First-principles data

At the DFT (r2SCAN) level, BiHgBaRb (F-43m) shows a frequency of the lowest Γ-point optical mode (negative values denote imaginary frequencies) of 36.12 1/cm, an average lattice thermal conductivity at room temperature of 0.428 W/m·K and an orientation-averaged phonon thermal conductivity at room temperature for isotopically pure material of 0.428 W/m·K.

According to PET-OMAD-S (machine-learned potential), InMo3 (Pm-3n) has a formation enthalpy of 0.15 eV/atom.

At the hybrid DFT (HSE06) level, Ru2Ti (Cmcm) shows a DOS within ~0.2 eV of E_F of 0.707 states/eV per atom.

According to MACE-MPA-0 (machine-learned potential), AlSc2N3 (P-3m1) (-1.5% isotropic strain within the (0001) plane) has a volume per atom of 10.2 Å^3/atom.

According to r2SCAN+rVV10, CrCo2Se4 (P-42m) (remark: doubtful) has a frequency of the lowest Γ-point optical mode (negative values denote imaginary frequencies) of -282.4 1/cm.

At the optB88-vdW level, Zn5Hg3S5Se3 (P3m1) (-1.2% isotropic strain within the (0001) plane) shows a calculated energy band gap of 0.00 eV.

At the LAK level, Mg2ZnCu3 (R-3m) shows a DOS within ~0.2 eV of E_F of 0.379 states/eV per atom.

According to hybrid DFT (HSE06), NiLaCa (I4mm) has a calculated energy band gap of 0.00 eV.

According to DFT-PBEsol, AgRh2Ru (P3m1) has a single-crystal elastic constant C13 of 154.5 GPa, a single-crystal elastic constant C33 of 357.9 GPa, a single-crystal elastic constant C44 of 52.95 GPa, a Poisson's ratio (Voigt–Reuss–Hill average) of 0.340, a longitudinal wave velocity of the polycrystalline aggregate of 5.363 km/s and a S-wave velocity of the polycrystalline material of 2.643 km/s.

According to hybrid DFT (HSE06), Zr2N2Te (P6_3/mmc) (remark: without LO-TO splitting) has a highest phonon wavenumber at q = 0 (without LO–TO splitting) of 630 1/cm.

According to PET-MAD-S 1.6 (machine-learned potential), ZnTi2N (P6_3/mmc) (+1% isotropic strain within the (0001) plane) has a strain-induced change in total energy of 2.260 meV per atom and an average in-plane stress (tensile positive) of 2.803 GPa.

At the PET-MAD-S 1.6+D3(BJ) (machine-learned potential) level, Al7As3Sb4 (R3m) shows a frequency of the lowest Γ-point optical mode (negative values denote imaginary frequencies) of 33.07 1/cm, an average lattice thermal conductivity at room temperature of 26.10 W/m·K, a basal-plane (⊥ c) lattice thermal conductivity at room temperature of 29.84 W/m·K, a c-axis component of the lattice thermal conductivity tensor at room temperature of 18.62 W/m·K and an orientation-averaged phonon thermal conductivity at room temperature for isotopically pure material of 26.40 W/m·K.

At the DFT-PBEsol level, anatase titanium dioxide (remark: without LO-TO splitting) shows a highest phonon wavenumber at q = 0 (without LO–TO splitting) of 622 1/cm. Experimentally, TiO2 (I41/amd) has a highest zone-centre phonon of 639 cm⁻¹ (anatase, powder, Raman).

According to hybrid DFT (HSE06), AgSO4 (silver(II) sulfate) (P-1) (+1.5% isotropic strain within the (010) plane) (remark: doubtful) has a calculated minimum direct band gap of 1.362 eV.

According to DFT (r2SCAN), IrC (P6_3/mmc) has a D_calc of 16.72 g/cm3, a mean nearest-neighbour (NN) spacing of 2.029 Å, an a-axis length of 3.625 Å, a unit-cell edge length c of 3.566 Å and a mean distance between the carbon site and the 2 closest atoms of 1.783 Å.

At the DFT (r2SCAN) level, Sr4NaB3N6 (Im-3m) (with the lattice vectors of NaBa4B3N6) shows a mean nearest-neighbour (NN) spacing of 1.876 Å and a mean distance between the strontium site and the 6 closest atoms of 2.865 Å.

According to TASK, MnHgCl2 (C2/m) (+2.4% biaxial strain in the (010) plane) has a magnetic moment per atom of 0.00 μ_B/atom.

According to MS1, In2Co (P4/mmm) has a DOS within ~0.2 eV of E_F of 0.598 states/eV per atom and a mean Fermi velocity ⟨v_F⟩ of 5.522 10⁵ m/s.

According to hybrid DFT (HSE06), Ca2MgSbBi (Cmc2_1) has a calculated minimum direct band gap of 1.221 eV.

At the TPSS level, Pb2MgSnTe4 (P4mm) (on the lattice of Pb2CdSnTe4) shows a calculated minimum direct band gap of 0.446 eV.

At the hybrid DFT (HSE06) level, AuScO2 (P6_3/mmc) shows a calculated minimum direct band gap of 3.025 eV.

According to BEEF-vdW, Al2NiPtCo2 (P4mm) (remark: without LO-TO splitting) has a highest phonon wavenumber at q = 0 (without LO–TO splitting) of 361 1/cm.

At the PET-OMAD-S (machine-learned potential) level, Cs2SCl6 (Fm-3m) shows a bulk modulus B_0 of 12 GPa.

According to DFT-PBEsol, Zn2Rh4HfMg (P4/mmm) has a volume per atom of 14.3 Å^3/atom.

According to DFT (r2SCAN), RbClF (I4/mmm) has a calculated minimum direct band gap of 3.413 eV.

At the SCAN level, MnSb2O6 (manganese antimonate) (P-31m) shows a largest atomic spin magnetic moment of 4.583 μB. Experiment gives MnSb2O6 (trigonal chiral P321) an ordered moment of 4.6 μB (for Mn, 2.6 K, neutron powder diffraction).

According to r2SCAN+rVV10, VBr2 (vanadium(II) bromide) (P-3m1) has a magnetic moment per atom of 1.00 μ_B/atom.

At the BEEF-vdW level, Pt4Ti3 (I4/mmm) (-1.6% [100] uniaxial strain) shows a volume per atom of 16.3 Å^3/atom.

At the DFT (r2SCAN) level, CuV2Si (P4/mmm) (remark: doubtful) shows a mean Fermi velocity ⟨v_F⟩ of 3.826 10⁵ m/s and a ρλ product along [001] of 12.80 10⁻¹⁶ Ω m².

According to mBEEF, L21 AlCo2Ta (-2.25% [110] uniaxial strain) has a DOS within ~0.2 eV of E_F of 0.205 states/eV per atom, a mean Fermi velocity ⟨v_F⟩ of 4.890 10⁵ m/s, a spin polarization near E_F of 100 %, a largest atomic spin magnetic moment of 1.142 μB, a strain-induced change in total energy of 6.462 meV per atom and an axial stress under uniaxial loading (tensile positive) of -7.228 GPa. Measurements on unstrained AlCo2Ta (Fm-3m) find an ordered moment of 0.75 μB (for Co).

According to r2SCAN+D3(BJ), Ti3Zr3Te4 (Amm2) (+2% [100] uniaxial strain) has a longest Ti bond length in the first coordination shell of 3.641 Å and an average transverse strain of -0.314 %.

According to r2SCAN+rVV10+SOC, ZnSbS3 (C2/m) has a m_e* of 0.60 m_e.